DFT results

| Compound | Space group | Case | Functional | Remark | Result | experiment |
|---|---|---|---|---|---|---|
| MgCu2Se2 | P-3m1 | - | GW (G0W0@HSE06) | - | computed E_g (direct) 1.552 eV | - |
| B6Sb5P | P31m | - | r2SCAN+D3(BJ)-ATM | - | average volume per atom 16.6 Å^3/atom | - |
| CsMgAgS2 | Cmme | -3% biaxial strain in the (010) plane | GGA-PBEsol | without LO-TO splitting | highest phonon wavenumber at q = 0 (without LO–TO splitting) 399 cm^-1 | - |
| Al2B4N5As | R3 | - | GGA-PBEsol | - | average volume per atom 9.1 Å^3/atom | - |
| YNi3Zn2 | P6/mmm | - | GGA-PBEsol | - | average volume per atom 14.1 Å^3/atom | - |
| La3Ag | P4/mmm | on the lattice of La3Cu | GGA-PBEsol | - | (ρλ)_ab 8.948 10⁻¹⁶ Ω m²; ρλ product along [001] 12.14 10⁻¹⁶ Ω m² | - |
| MgSc2Pd3 | P4/mmm | +3.6% uniaxial strain along [110] | AM05 | - | computed bandgap 0.00 eV | - |
| Si2C3 | I-4m2 | at 2.5 GPa | DD-r2SCANH | - | computed bandgap 2.36 eV | - |
| Ga4C3 | R-3m | - | HSE06 | - | computed bandgap 1.10 eV | - |
| RbBeSb | P-6m2 | - | GGA-PBEsol | - | hole effective mass (harmonic mean over directions) 0.303 m_0; G_VRH 23.12 GPa; VRH Young's modulus 56.01 GPa; c11 91.20 GPa; c12 24.47 GPa | - |
| D022 NbNi3 | - | -1% uniaxial strain along [001] | HSE06 | - | average volume per atom 11.9 Å^3/atom | unstrained NbNi3 (I4/mmm): volume 12.14 Å³/atom (diffraction) |
| LiN3 | R-3m | - | HSEsol | - | average volume per atom 10.7 Å^3/atom | - |